First-principles data

| Formula | Space group | System | Method | Remark | Result | expt. |
|---|---|---|---|---|---|---|
| hexagonal MoRuN₂ | P6₃/mmc, no. 194 | neutral Mo-site vacancy, 32-atom simulation cell, with respect to the elemental phases | PBEsol | - | formation energy 1.3 eV | - |
| trigonal PdTe₂ (palladium ditelluride) | P3̄m1, no. 164 | (101̄0)-oriented surface, 7.0-Å-thick slab | r2SCAN+rVV10 | doubtful: it includes the strain energy of another functional's geometry | surface energy 0.5 J/m2 | - |
| 4H-Ge | P63/mmc | - | rev-vdW-DF2 | - | calculated band gap 0.0 eV | - |
| cubic ordered BeSe₀.₂₅S₀.₇₅ | P4̄3m, no. 215 | - | PBE | - | highest zone-centre vibration of the computed cell 647.2 cm⁻¹; energy of mixing from BeSe and BeS in the F-43m structure 12.64 meV/atom | - |
| monoclinic In₃Al₂GaN₆ | Cm, no. 8 | neutral Al-site vacancy, calculated in a cell of 36 atoms | HSE06 | doubtful | calculated widest gap near the Fermi level 0.311 eV | - |
| rhombohedral InGa₂AlAs₄ | R3m, no. 160 | Hg at the Ga position (site 1 of 4), site fraction 1/12 | r2SCAN | - | substitution energy 1.7 eV | - |
| orthorhombic NbPSe | Immm, no. 71 | - | PBEsol | - | lattice constant a 3.428 Å; lattice constant b 4.805 Å; lattice constant c 12.38 Å; density 6.606 g/cm³; mean distance to the nearest neighbour 2.507 Å; shortest distance between two atoms 2.270 Å | a = 3.462, b = 4.821, c = 12.33 Å (diffraction, on the paper's own axes) |
| trigonal InGaAlSb₃ | P3m1, no. 156 | - | PBEsol | without LO-TO splitting | highest zone-center phonon 313 cm-1 | - |
| In5P4As | Imm2 | - | PBE | - | lowest optical phonon at the zone centre (negative if imaginary) 48.07 cm⁻¹ | - |
| Sb2Se3 | Pnma | sheet, 1 layer | HSE06 | - | ionization potential 5.6 eV | Sb2Se3 (orthorhombic, Pbnm setting, Pnma): ionisation energy 5.13 eV ((100) face, XPS valence band edge and secondary electron cut-off) |
| H4FeO2Cl2 | C2/m | neutral O vacancy, 36-atom cell, from the pure elements | PBE | doubtful | formation energy 3.3 eV | - |
| cubic ordered AlSb₀.₇₅As₀.₂₅ | P4̄3m, no. 215 | - | PET-OMat-S (machine-learned potential) | - | bulk modulus 52 GPa | - |
| rhombohedral CuInPI | R3m, no. 160 | (112̄0)-oriented surface, 10.3-Å-thick slab | LDA | - | calculated smallest direct gap 0.839 eV | - |
| rhombohedral ordered Sn₀.₂₅Si₀.₂₅Ge₀.₅ | R3m, no. 160 | neutral O interstitial, calculated in a cell of 32 atoms | r2SCAN | - | density of states within about 0.4 eV of the Fermi level 0.053 states/eV per atom | - |
| monoclinic Bi₂Sb₂SeTe₅ | Cm, no. 8 | - | HSE06@PBE | - | calculated band gap 0.3 eV | - |
| hexagonal ordered W₀.₅Mo₀.₅C | P6̄m2, no. 187 | (112̄0)-oriented surface, 7.2-Å-thick slab | PBEsol | - | surface energy 3.9 J/m2 | - |